Simulation summary

[DFT-r2SCAN] ScTcC2 [P63/mmc]: bulk modulus B = 269 GPa
[DFT-r2SCAN] titanium dioxide-II [#60]: bulk modulus B = 229 GPa; vs experiment: bulk modulus = 206 GPa (quasi-hydrostatic compression in a laser-heated diamond anvil cell)
[r2SCAN+rVV10] sodium tetraiodoaluminate [#82]: bulk modulus B = 7 GPa
[DFT-r2SCAN] NbNi5Ga4 [P4/nmm]: bulk modulus B = 185 GPa
[DFT-r2SCAN] ordered Ge0.5Si0.5O2 [#82]: bulk modulus B = 28 GPa
[DFT-r2SCAN] As2 Cu2 La1 Na1 [#58]: bulk modulus B = 69 GPa
[DFT-r2SCAN] La1 Na3 S3 [#214]: bulk modulus B = 22 GPa
[DFT-r2SCAN] Mg1 Tm1 Zn4 [#216]: bulk modulus B = 78 GPa
[DFT-r2SCAN] C1 Np1 Tc3 [#221]: bulk modulus B = 238 GPa
[r2SCAN+U] Co1 Ga1 La2 O6 [#148], no spin: bulk modulus B = 195 GPa
[DFT-r2SCAN] Al1 F7 Zr1 [#67]: bulk modulus B = 91 GPa
[r2SCAN+U] Rb2NiF5 [P4/mmm]: bulk modulus B = 28 GPa
[DFT-r2SCAN] CsCl-type thallium bromide [#221]: bulk modulus B = 25 GPa; vs experiment: bulk modulus = 22.25 GPa (CsCl type, single crystal, 298 K, adiabatic, ultrasonic pulse)
[DFT-r2SCAN] F1 Lu1 Se1 [#62]: bulk modulus B = 85 GPa
[DFT-r2SCAN] 2H-LiTaSe2 [P63/mmc]: bulk modulus B = 75 GPa
[r2SCAN+rVV10] Ba2 I1 N1 [#164]: bulk modulus B = 40 GPa
[DFT-r2SCAN] Be1 F12 Na24 Te7 [#215]: bulk modulus B = 35 GPa
[DFT-r2SCAN] Na2 O11 Si4 Ti1 [#79]: bulk modulus B = 56 GPa
[DFT-r2SCAN] B4 Fe4 Zn1 [#115]: bulk modulus B = 191 GPa
[DFT-r2SCAN] Tm1 Zn2 [#74]: bulk modulus B = 80 GPa
[DFT-r2SCAN] C11b Zr2Cu: bulk modulus B = 114 GPa
[DFT-r2SCAN] Tb3As2S [Immm]: bulk modulus B = 88 GPa
[DFT-r2SCAN] KBa4Nb3S12 [P1]: bulk modulus B = 22 GPa
[DFT-r2SCAN] samarium phosphate [#180]: bulk modulus B = 110 GPa; vs experiment: SmPO4 (P21/c): bulk modulus = 127 GPa (polycrystal)